First-principles data

LaTlSe2 in R-3m by HSE06 → calculated band gap 2.23 eV
Sr2RuAlO6 (strontium ruthenium aluminum oxide) in Fm-3m by SCAN+rVV10 (remark: not the ground state) → largest spin moment on one atom 1.927 μB
Sc2HfRh2 in P-3m1 by HSE06 → bulk modulus 121 GPa
Na4Ba3SrAs4 in P-43m by CAM-B3LYP → calculated band gap 4.00 eV
intermetallic Ir4CuAl3 in P4/mmm by r²SCAN → volume 13.3 Å³ per atom
ordered Mg0.4Cd0.6S0.2Se0.8 in Imm2 by WC → hole mass (harmonic mean over directions) 0.315 m_e
ordered In0.2Al0.8P0.2Sb0.8 in R3m by optB88-vdW → calculated band gap 0.00 eV
3R-MoSe2, +0.75% [11-20] uniaxial strain by r2SCAN+D3(BJ) → volume 20.5 Å³ per atom
intermetallic Sr2Cu2Ag in Immm by PBEsol → volume 23.1 Å³ per atom
YInO3 in Pnma, at 6 GPa by r2SCAN+D3(BJ)-ATM (remark: without LO-TO splitting) → highest zone-center phonon 659 cm⁻¹; vs observed: YInO3 (P63cm) at ambient pressure: highest zone-centre phonon = 611 cm⁻¹ (powder, 295 K, Raman)
GaAl5P6 (gallium aluminum phosphide) in P-4m2, under 2 GPa by PET-OMat-S (machine-learned potential) → volume 20.4 Å³ per atom
CaMg3C8 (calcium magnesium carbide) in Immm by HSE06 → calculated band gap 3.36 eV
intermetallic TaPt2 in Immm, +2.4% shear, axes [100] and [010] by HSE06 → density of states within about 0.2 eV of the Fermi level 0.419 states/eV per atom, mean Fermi velocity 7.414 10⁵ m/s, energy relative to the unstrained cell 4.682 meV/atom, shear stress 3.948 GPa
ZrS (zirconium sulfide) in P4/nmm, ε_biax = +1.6% in the (110) plane, all other strains zero by HSE06 → density of states within about 0.2 eV of the Fermi level 0.563 states/eV per atom
intermetallic LiYAl4 in P-3m1 by PET-OMat-S (machine-learned potential) → formation energy -0.30 eV per atom
ordered AgBr0.2I0.8 in I4/mmm by HSE06 → calculated band gap 1.86 eV
VPbO2 (vanadium lead oxide) in R-3m, -2% [11-20] uniaxial strain by PBEsol+SOC → density of states within about 0.2 eV of the Fermi level 0.821 states/eV per atom, largest spin moment on one atom 1.658 μB, largest orbital moment on one atom, in size 0.049 μB
MgZnO2 in Pmmn, at 8 GPa by PBEsol+D3(BJ) → calculated band gap 2.62 eV; vs observed: MgZnO2 (alloy, P63mc): band gap = 4.5 eV (film)
Ruddlesden–Popper Ti3Sr4O10, (001) in-plane biaxial strain of -1% by LC-ωPBE+SOC → calculated smallest direct gap 8.876 eV
NaLuS2 (sodium lutetium sulfide) in R-3m, (0001) in-plane biaxial strain of +3% by PET-MAD-S 1.6 (machine-learned potential) → volume 22.4 Å³ per atom; vs observed: unstrained NaLuS2 (R-3m): volume = 21.49 Å³/atom (293 K, diffraction)
SbGa3Se4TeS in Cm by vdW-DF-C09 (remark: doubtful: it includes the strain energy of another functional's geometry) → formation energy -0.39 eV per atom
AgLi2LaP2 (silver lithium lanthanum phosphide) in P-3m1, constrained to the NaLi2LaP2 lattice by SCAN0 → calculated smallest direct gap 1.851 eV
BaZnGe in Cmcm by PBEsol → volume 26.6 Å³ per atom; vs observed: BaZnGe (P63/mmc): volume = 27.68 Å³/atom (diffraction)
Zn3Hg4Se2Te5 in R3m by PET-OMAD-S (machine-learned potential) → shear modulus (Hill average) 15.18 GPa, Young's modulus (Hill average) 40.98 GPa, elastic constant C11 67.18 GPa, elastic constant C12 32.98 GPa, elastic constant C13 32.35 GPa, elastic constant C33 81.73 GPa